Computed values

Nb4BCO2 (space group P-3m1) was studied in SevenNet-0 (machine-learned potential), where its mean atomic volume equals 11.8 Å³/atom. tetragonal BaMnSn2 intermetallic (space group I4/mmm, #139) was studied in DFT (PBEsol), where its mean atomic volume equals 29.3 Å³/atom. orthorhombic NbV intermetallic (space group Cmmm, #65) (-1.2% biaxial strain in the (010) plane) was studied in DFT (PBEsol), where its mean atomic volume equals 15.2 Å³/atom. Within optB88-vdW, half-Heusler LuPtSb is found to have a mean atomic volume of 23.6 Å³/atom. Within PET-OMat-S+D3(BJ) (machine-learned potential), rhombohedral silver tantalum niobium oxide Ag2TaNbO6 (space group R3, #146) (+2% biaxial strain in the (0001) plane) is found to have a mean atomic volume of 12.5 Å³/atom. orthorhombic Ru2ClBr5 (space group Amm2, #38) was studied in PBE+D3(BJ), where its mean atomic volume equals 25.4 Å³/atom. WMoSi4 (space group P2) (-3% biaxial strain in the (001) plane) was studied in PET-OMat-S (machine-learned potential), where its mean atomic volume equals 13.1 Å³/atom. Ga2SeS (space group P-3m1) was studied in PBE+D3, where its mean atomic volume equals 23.7 Å³/atom. orthorhombic calcium strontium titanium oxide CaSrTi2O6 (space group Amm2, #38) was studied in DFT (PBEsol), where its mean atomic volume equals 11.7 Å³/atom. In the lab, LuS (Fm-3m) shows a volume of 19.21 Å³/atom (diffraction). rock salt LuS was studied in DFT (r2SCAN), where its mean atomic volume equals 19.2 Å³/atom. tetragonal tantalum germanide Ta3Ge5 (space group P4/mmm, #123) was studied in DFT (r2SCAN), where its mean atomic volume equals 16.8 Å³/atom. tetragonal indium aluminum phosphide InAlP2 (space group P-4m2, #115) was studied in RPBE, where its mean atomic volume equals 24.0 Å³/atom. Within PBE+U, Ba4Sc2Co2O9 (space group Fmmm) is found to have a mean atomic volume of 16.4 Å³/atom. monoclinic hafnium zirconium chloride HfZrCl8 (space group P2, #3) (+2% biaxial strain in the (100) plane) was studied in MACE-MPA-0+D3(BJ) (machine-learned potential), where its mean atomic volume equals 29.0 Å³/atom. CsSnCl2Br perovskite (space group P4/mmm, #123) (+3% biaxial strain in the (001) plane) was studied in PET-OMAD-S (machine-learned potential), where its mean atomic volume equals 36.8 Å³/atom. Within DFT (PBE), monoclinic copper gallium aluminum oxide Cu2GaAlO4 (space group P2/m, #10) (at 2.5 GPa) is found to have a mean atomic volume of 10.7 Å³/atom.